Calculated properties

Formula	Symmetry	System	lab value	Method	Remark	Calculated band gap [eV]
CoNb2NiSi4	Pm	-	-	hybrid DFT (HSE06)	-	0.00
Au8Pt3	C2/m	-	-	DFT (PBEsol)	-	0.00
C18H12N2Te2	C2	-	-	HSE06+D3(BJ)	-	3.05
C4SiTaTi2	P3m1	-4.5% (10-10) biaxial strain	-	DFT (r2SCAN)	-	0.00
Cd6LaSc	P4/mmm	-	-	M06-SX	-	0.00
r-Al2Ti	-	under 15 GPa	-	SOGGA	-	0.00
As5S3SbSe6	Cm	uniaxial strain ∥ [100]: +3%, transverse dimensions constant	-	HSEsol	-	0.87
C3Ge3Si8Sn2	Pm	under 1.5 GPa	-	DFT (LDA)	-	0.00
GeHfRu	P-6m2	in the NbRuGe lattice	-	revTPSS	-	0.00
BiS2Sb5Te7	Cm	-	-	HISS	-	0.60
Ta3NbRu3Co	Amm2	+1.5% shear strain between [100] and [001]	-	MS-PBEl	-	0.00
Ag4La5Sn	P4/mmm	under +2.25% shear between [110] and [001]	-	hybrid DFT (HSE06)	-	0.00
C12H10P2Te2	P1	-	-	rVV10	doubtful: it relaxed to a cell whose proportions differ from the given one's by over 8%	0.70
In2Mg2O5	P63/mmc	-	-	HSE12s	-	3.15
Bi2NbO6Sr	R3	-	-	SCAN	-	0.00
C2H8ClN5O	P-1	under 6 GPa	-	HSE06+D3	-	5.54
Bi3IO4	P4/mmm	-	-	DD-RSH-CAM	-	2.36
GaInMgTe4	I-4	-	-	hybrid DFT (HSE06)	-	1.96
Ga2Te5	I4/m	under +3.38% shear between [001] and [100]	Ga2Te5 (I4/m): smallest direct gap = 1.36 eV (film, optical absorption corrected for scattering)	AM05	-	0.79
ScGaInBN4	Pm	-	-	AK13	-	1.92
CHf2N	P4/mmm	-	-	hybrid DFT (HSE06)	-	0.00
Al3Cu2Pd	P4/mmm	-0.8% (001) biaxial strain	-	DFT (PBEsol)	-	0.00
Al3GaIn3P7	R3m	-1% (0001) biaxial strain	-	AM05	-	1.12
C54 Al2Ru	-	+2% biaxial strain in (001), no Poisson relaxation	unstrained Al2Ru (Fddd): band gap = 0.3 eV (polycrystal, 95% dense, Arrhenius fit of resistivity above 500 K)	hybrid DFT (HSE06)	-	0.64